Formula, Symmetry, Case, Method, Remark, Result, expt.
gallium aluminum arsenide Ga₄Al₃As₇, Cm, "Pb dopant on a Ga site (Pb(Ga)) (site 3 of 4), 1-in-12 replacement", PW91, doubtful, net spin magnetization integrated over the cell 0.286 μB; maximum atom-resolved spin moment 0.045 μB, -
IrCuAl2, -, "(110) film, about 8 Å thick", DFT-PBE, -, work function Φ 4.8 eV, -
aluminum niobate, Pnc2, "(010) face, d_slab = 6.9 Å", DFT-PBEsol, -, ionisation energy 7.6 eV, -
Cs2Ga2TeS3, P1, -, DFT-PBE, -, mean atomic volume 36 Å³ per atom, -
ordered In₀.₅Ga₀.₅Se₀.₅Te₀.₅, P6̄m2, "Bi dopant on a Te site (Bi(Te)), 1-in-8 replacement", DFT (LDA), "doubtful: the moment doesn't fit the electron count, so bands are partly filled on this k-mesh", net spin magnetization integrated over the cell 0.562 μB; maximum atom-resolved spin moment 0.105 μB, -
L21 Ru₂FeSn, -, "(110) face, d_slab = 6.5 Å", DFT-PBE, -, work function Φ 4.4 eV, -
Al3InGa2Se4S2, Cm, -, PBE+D3(BJ), -, harmonic mean of the directional hole effective masses 0.373 m0; mixing energy relative to In₂GaSe₂S and Al₂GaSe₂S in the Cm structure -3.682 meV/atom, -
HfZr2W3N6, P3, -, DFT-PBEsol, -, density of states N(E) averaged over approximately EF ± 0.4 eV 0.149 states/eV per atom; mixing energy relative to ZrWN₂ and HfWN₂ in the P3 structure 5.406 meV/atom, -
lithium aluminum gallium oxide Li₃AlGa₂O₆, C2/m, -, MACE-MPA-0 (machine-learned potential), -, transverse acoustic velocity vT in polycrystalline form 4.443 km s⁻¹; Debye temperature from elastic constants 709.6 K, -
YAl5N6, C2/m, -, DFT-r2SCAN, -, ΔHf -1.4 eV atom⁻¹, -
hafnium niobium carbide HfNbC₂, P4/mmm, -, DFT-r2SCAN, -, density of states N(E) averaged over approximately EF ± 0.2 eV 0.281 states/eV per atom; mean magnitude of the group velocity on the Fermi surface 7.493 10⁵ m/s, -
niobium sulfide Nb₃S₄, P6₃/m, "neutral Nb monovacancy (V(Nb)), 28-atom supercell", DFT-r2SCAN, -, average displacement of first-nearest-neighbor atoms away from the defect site -0.017 Å; maximum host-atom displacement 0.143 Å, -
fluorite-type PtAl2, Fm-3m, -, DFT-PBEsol, -, ΔHf -0.9 eV atom⁻¹, formation enthalpy = -252 kJ/mol (quoted from the de Boer and Pretorius compilations)
Ba-Sr-Bi compound BaSrBi, Imm2, "(010) face, d_slab = 8.0 Å", DFT-PBE, -, E_surf 0.4 J/m^2, -
barium zinc fluoride, Cmc2₁, "(110) face, d_slab = 12.1 Å", PET-MAD-S 1.6 (machine-learned potential), -, E_surf 0.6 J/m^2, -
Cd₂HgS₂Se, Cm, "(010) face, d_slab = 4.1 Å", DFT-r2SCAN, -, CBM depth below vacuum 3.9 eV, -